As measured, AgCl (Fm-3m) has a volume of 21.33 Å³/atom (diffraction).
Q: What does PBEsol give for TlI-type silver(I) chloride (remark: doubtful: it relaxed to a cell whose proportions differ from the given one's by over 8%)?
A: The V/N is 19.0 A^3/atom.

Task: estimate the PBE result for TaMo7 (C2/m) (at 8 gigapascals).
Answer: V/N 15.7 A^3/atom

Task: estimate the PBE result for LiHZnP2O7 (P-1).
Answer: V/N 10.7 A^3/atom

Experiment gives Mo (Im-3m) a volume of 15.59 Å³/atom (diffraction).
Task: estimate the rev-vdW-DF2 result for Mo (Im-3m).
Answer: V/N 15.6 A^3/atom

Task: estimate the PBEsol result for GaB2N2P (P3m1) (at 5 GPa).
Answer: V/N 9.6 A^3/atom

Experiment gives SrSnO3 (Pnma) a volume of 13.13 Å³/atom (diffraction).
Task: estimate the rigid-ion Morse (force field) result for tetragonal SrSnO3 (I4/mcm).
Answer: V/N 13.4 A^3/atom

In the lab, PtGe2 (Pnnm) shows a volume of 17.39 Å³/atom (diffraction).
Q: What does PBE give for PtGe2 (Pnnm)?
A: The V/N is 18.2 A^3/atom.

Q: What does PET-MAD-S 1.6 (machine-learned potential) give for Hf5Nb3 (Pm)?
A: The V/N is 20.7 A^3/atom.

Task: estimate the PBE result for ZrSi5N8 (Pm).
Answer: V/N 11.7 A^3/atom

Q: What does PBEsol give for TaNbCN (P3m1) (-1.2% biaxial strain parallel to (10-10))?
A: The V/N is 13.2 A^3/atom.

Q: What does WC give for NbMo3 (Cmmm)?
A: The V/N is 16.0 A^3/atom.

In experiments on Ti (P63/mmc), the volume is 17.66 Å³/atom (diffraction).
Task: estimate the r²SCAN result for alpha-titanium.
Answer: V/N 17.4 A^3/atom

Q: What does PET-MAD-S 1.6 (machine-learned potential) give for Sn2Ge3Si7 (Cm)?
A: The V/N is 22.9 A^3/atom.

Task: estimate the SevenNet-l3i5 (machine-learned potential) result for Pb6SeTe5 (P-3m1) (-1% [11-20] uniaxial strain).
Answer: V/N 34.4 A^3/atom

Task: estimate the PBE+D3(BJ) result for WMoS4 (R3m) (-1.5% [1-100] uniaxial strain).
Answer: V/N 17.1 A^3/atom

Q: What does PET-MAD-S 1.6 (machine-learned potential) give for InAl6PAs6 (Imm2)?
A: The V/N is 23.3 A^3/atom.

Experimentally, PbZrO3 (Pbam) has a volume of 14.27 Å³/atom (100 K, diffraction).
Q: What does PBEsol give for cubic PbZrO3 (Pm-3m)?
A: The V/N is 14.3 A^3/atom.

In experiments on Ba2MgB6O12 (R-3) at ambient pressure, the volume is 11.57 Å³/atom (293 K, diffraction).
Q: What does MACE-MPA-0 (machine-learned potential) give for Ba2MgB6O12 (R-3) (at 4.5 GPa)?
A: The V/N is 11.3 A^3/atom.

Q: What does rev-vdW-DF2 give for W2Mo2SeTe7 (Pm) (-0.5% [010] uniaxial strain)?
A: The V/N is 24.8 A^3/atom.

Q: What does SevenNet-l3i5 (machine-learned potential) give for ZrTiC2 (P4/mmm)?
A: The V/N is 11.8 A^3/atom.

Task: estimate the GFN1-xTB (tight binding) result for Ga4P3Sb (Amm2) (+0.5% uniaxial strain along [100]).
Answer: V/N 24.0 A^3/atom

Task: estimate the SevenNet-0 (machine-learned potential) result for Nb2S5 (Pmmn).
Answer: V/N 26.3 A^3/atom

Task: estimate the PET-OMAD-S (machine-learned potential) result for GaAlSb2 (R3m) (+1.2% biaxial strain parallel to (0001)).
Answer: V/N 29.4 A^3/atom

Task: estimate the PBE result for In2AlSb3 (I-4m2).
Answer: V/N 34.3 A^3/atom